Simulation summary

Within r2SCAN+U, strontium cobalt osmium oxide (Sr2CoOsO6) (P-1, no. 2) is found to have an average volume per atom of 12.3 A^3/atom.

A configurationally random alloy of Sr0.25Ca0.75V3O7 (Pnma, no. 62) was studied in r2SCAN+U, where its average volume per atom equals 13.2 A^3/atom.

A configurationally random alloy of Mo0.625Cr0.375Te2 (P63/mmc, no. 194) was studied in r2SCAN+rVV10, where its average volume per atom equals 25.9 A^3/atom.

Within r2SCAN+rVV10, C5H4AgN2O6Re (P21/c, no. 14) is found to have an average volume per atom of 12.2 A^3/atom. In the lab, it shows a volume of 12.73 Å³/atom (223 K, diffraction).

Within r2SCAN+rVV10, Nb3TeI7 (P63mc) is found to have an average volume per atom of 32.2 A^3/atom.

Within r2SCAN+rVV10, ordered ZnTe0.5Se0.5 (Cm, no. 8) is found to have an average volume per atom of 25.2 A^3/atom.

A random alloy of LaIn0.625Sc0.375O3 (Pnma) was studied in r²SCAN, where its average volume per atom equals 13.8 A^3/atom.

samarium cobalt scandium oxide (Sm2CoScO6) (P21/c, no. 14) was studied in r²SCAN, where its average volume per atom equals 11.5 A^3/atom.